DFT results

formula  symmetry  system  method  remark  enthalpy of formation [eV/atom]  expt.
PbSnI4  P2/m  isolated sheet, number of layers: 1  PET-OMat-S+D3(BJ) (machine-learned potential)  -  -0.82  -
Ga5AlP6  Cm  -  SevenNet-l3i5 (machine-learned potential)  -  -0.45  -
SnGe2Si9  Cm  -  WC  doubtful: it includes the strain energy of another functional's geometry  0.05  -
Hf2ZrS6  P-31m  -  SevenNet-0+D3(BJ) (machine-learned potential)  -  -1.66  -
Cu2InScO4  P-3m1  -  PBEsol  -  -1.78  -
SnAl2  P6_222  -  r²SCAN+SOC  doubtful: it includes the strain energy of another functional's geometry  0.29  -
InSb  Pmmn  -  r²SCAN+D3(BJ)  doubtful: it includes the strain energy of another functional's geometry  -0.04  InSb (F-43m): formation enthalpy = -30.5 kJ/mol
K2Te  Fm-3m  -  r²SCAN  -  -1.22  -